DFT results

Within HSE06@PBE, a nanosheet of orthorhombic GeSe (2 layers) is found to have a calculated E_gap of 1.5 eV. Experimentally, GeSe (Pnma) has a band gap of 1.26 eV (nanostructure, 4 layers, diffuse reflectance).